First-principles data

Calculations on gold replacing silicon (Au_Si) in β-O₇Si₂Y₂ (space group C2/m) (1 in 6) with DFT-PBEsol yield a substitutional energy of 11.49 eV.
With WC, we obtain for a two-dimensional structure of GeSe (space group R-3m) (3 layers) (remark: doubtful) a conduction band minimum below the vacuum level of 3.66 eV. Experiment gives GeSe (Pnma) an electron affinity of 4.27 eV (ionisation energy less the band gap).
Calculations on Mg2Ir3Zn3 (space group Amm2) with DFT-r2SCAN yield a unit cell dimension a of 2.867 angstrom, a lattice parameter b of 11.83 angstrom and a cell length c of 7.008 angstrom.
With DFT-r2SCAN, we obtain for a neutral scandium vacancy (V_Sc) in MgPd₃Sc₂ (space group P4/mmm) (24-atom cell) a N(E) within ~0.4 eV of EF of 0.526 states/eV per atom.
Calculations on Cr₂Fe₅ (space group I4/mmm) with DFT-PBEsol yield a net spin moment of 1.43 μB/atom.
Calculations on the (100) surface plane of Au₂CuIn (space group I4/mmm) (6.3 Å film) with DFT (LDA) yield an electron work function of 4.68 eV.
With DFT-HSE06, we obtain for C₂Hf₄Si (space group P2₁/m) a N(E) within ~0.4 eV of EF of 0.302 states/eV per atom.
With SOGGA, we obtain for Hf₃P (space group Cmcm) (remark: doubtful: it includes the strain energy of another functional's geometry) a formation enthalpy of -0.85 eV/atom.
Calculations on a neutral lutetium vacancy (V_Lu) in KLuO₂ (space group R-3m) (28-atom cell) with rSCAN yield a M_tot per cell of 3 μ_B and a largest single-site spin moment (m_max) of 0.293 μ_B.
Calculations on the (110) surface plane of Al₄Cu₂Ti₃ (space group C2/m) (11.2 Å film) with r2SCAN+rVV10 yield a N(E) within ~0.2 eV of EF of 0.680 states/eV per atom.
With DFT-r2SCAN, we obtain for a neutral Cu interstitial in Ca2Ru3O8 (space group C2/m) (26-atom cell, from the pure elements) (remark: doubtful: it includes the strain energy of another functional's geometry) a ΔEf of 1.09 eV.
Calculations on AlCa₂O₄ (space group I4/mmm) with GAM yield a N(E) within ~0.4 eV of EF of 0.746 states/eV per atom.
With DFT-PBEsol, we obtain for Cs₂F₆MnZn (space group Fm-3m) a largest single-site spin moment (m_max) of 4.375 μ_B.
Calculations on the (001) surface of TaRh2 (space group Cmcm) (9.7 Å film) with DFT-HSE06 yield a N(E) within ~0.2 eV of EF of 0.446 states/eV per atom.
With HISS, we obtain for radium replacing lanthanum (Ra_La) in Ba₂LaO₆Ru (space group P-1) (1 in 4) (remark: not the ground state; doubtful: differences from other cells or methods may come from unequal k-meshes, smearings or other settings) a largest single-site spin moment (m_max) of 1.878 μ_B.
Calculations on Bi₄InO₁₂Y₃ (space group P1) with DFT-PBEsol yield a formation enthalpy of -2.21 eV/atom.